Computed values

compound	space group	case	theory	remark	result	observed
Bi3ScSe3Te3	-	2D form	r²SCAN	-	calculated E_gap 1.0 eV	-
GeGaSbTe4	-	sheet, +1.2% biaxial strain in its plane	PBE	-	mean nearest-neighbor separation 2.929 Å; thickness between the outermost atoms 10.40 Å; min. Ga–1NN distance 2.785 Å; longest Ga–neighbour distance in the first coordination sphere 3.130 Å	-
trigonal calcium beryllium arsenide (CaBe2As2)	P-3m1, trigonal	-	LDA	-	calculated direct band gap 1.265 eV	-
NiCu4Al2	R3m	+2.25% biaxial strain in the (0001) plane	PBE	-	mean atomic volume 13 Å^3/atom	-
monoclinic yttrium indium aluminum nitride (Y6InAlN8)	C2/m, monoclinic	uniaxial strain ε = +1.5% along [100]	PET-OMAD-S (machine-learned potential)	-	lowest optical phonon frequency at Γ (imaginary shown as negative) -69.47 cm-1	-
orthorhombic Ga6NP5	C222, orthorhombic	-	LDA	-	electron band mass 0.09 m_e	-
triclinic Zn4Sn2SiGeN8	P1, triclinic	under biaxial strain of -3% in the (001) plane	SevenNet-0 (machine-learned potential)	-	strain energy 18.74 meV per atom; average in-plane normal stress (+ tensile, − compressive) -7.922 GPa	-
Heusler FeCo2Si	-	-	PBEsol	-	magnetic moment 1.3 Bohr magnetons per atom	saturation moment per atom = 1.5 μB (L2_1, 5 K, bulk, prepared at 1000 C)
monoclinic lithium thallium bismuth selenide (LiTl2Bi3Se6)	C2/m, monoclinic	-	RPBE	doubtful: it includes the strain energy of another functional's geometry	heat of formation -0.5 eV atom⁻¹	-
monoclinic gold scandium chloride (AuScCl4)	C2/m, monoclinic	-	PET-OMat-S+D3(BJ) (machine-learned potential)	-	heat of formation -1.6 eV atom⁻¹	-
Cr3GaP	Pm-3m	-	LDA	-	magnetic moment 1.3 Bohr magnetons per atom	-
Zn2SSe	Cm	-	MACE-MPA-0 (machine-learned potential)	-	mean atomic volume 22 Å^3/atom	-
tetragonal manganese iron gallium carbide (Mn3Fe3Ga2C2)	P-4m2, tetragonal	-	RPBE	-	magnetic moment 0.9 Bohr magnetons per atom	-
GePS3	Pc	on the lattice of SnPS3	r²SCAN	-	calculated E_gap 2.5 eV	-
ZrSe2 (zirconium(IV) selenide)	-	2D form	PBE+rVV10L	-	IP 5.6 eV	-
rhombohedral ordered Sn0.2Si0.8C	R3m, rhombohedral	under biaxial strain of +1.5% in the (0001) plane	GFN1-xTB (tight binding)	-	strain energy 7.825 meV per atom; average in-plane normal stress (+ tensile, − compressive) 6.983 GPa	-
tetragonal Cs2Pb2Cl3Br3	P-4m2, tetragonal	2 GPa	r²SCAN	-	electron band mass 0.23 m_e	-
Ta3SbS10	P4mm	-	PBEsol	-	calculated E_gap 0.0 eV	-
cubic ordered AlSb0.25As0.75	P-43m, cubic	-	PET-OMat-S (machine-learned potential)	without LO-TO splitting	highest Γ-point phonon frequency 373 cm-1	-
tetragonal Ga3B2N5	I-4m2, tetragonal	-	LAK	-	mean atomic volume 9 Å^3/atom	-
rhombohedral Al4C3	R-3m	-	MS2	-	calculated E_gap 1.5 eV	band gap = 3.0 eV (approximate value)
rhombohedral gallium lutetium oxide (GaLuO3)	R-3, rhombohedral	-	r²SCAN+D4	-	electron band mass 0.34 m_e	-
orthorhombic ordered Ge0.1Si0.9	Imm2, orthorhombic	-	PET-OMAD-S (machine-learned potential)	-	heat of formation 0.0 eV atom⁻¹	-
monoclinic Ta2Nb4AsP5	Cm, monoclinic	+2% strain along [010], no Poisson relaxation	r²SCAN	-	strain energy 6.135 meV per atom; longitudinal stress in uniaxial tension (+) or compression (−) 6.399 GPa	-
hexagonal SiO2 (silicon(IV) oxide)	P6_222, hexagonal	-	r²SCAN	-	ΔE relative to P3221 13.16 meV per atom	-
cubic Sr4Bi3 intermetallic	I-43d, cubic	uniaxial strain ε = +2.4% along [111]	PBEsol	-	mean atomic volume 36 Å^3/atom	unstrained Sr4Bi3 (I-43d): volume = 36.81 Å³/atom (diffraction)
wurtzite CdTe	P63mc	started as wurtzite	LDA	-	mean atomic volume 33 Å^3/atom	CdTe (F-43m): volume = 34.01 Å³/atom (diffraction)
hexagonal niobium molybdenum nitride (NbMoN2)	P-6m2, hexagonal	-	PBEsol	-	K0 355 GPa	-
trigonal InGa5SbAs5	P3m1, trigonal	under biaxial strain of +1% in the (0001) plane	PET-MAD-S 1.6+D3(BJ) (machine-learned potential)	-	strain energy 2.016 meV per atom; average in-plane normal stress (+ tensile, − compressive) 1.308 GPa	-
Ta4Ag	I4/mmm	on the lattice of W4Ag	PBE	-	D(E) averaged from about 0.2 eV below to about 0.2 eV above EF 0.976 states/eV per atom	-
trigonal Ga4Te2SeS	P3m1, trigonal	-	optB86b-vdW	doubtful: the gap is so narrow that the bands may be inverted	electron band mass 0.12 m_e	-
Sc3YAlN5	R3m	-	r²SCAN+rVV10	-	mean atomic volume 11 Å^3/atom	-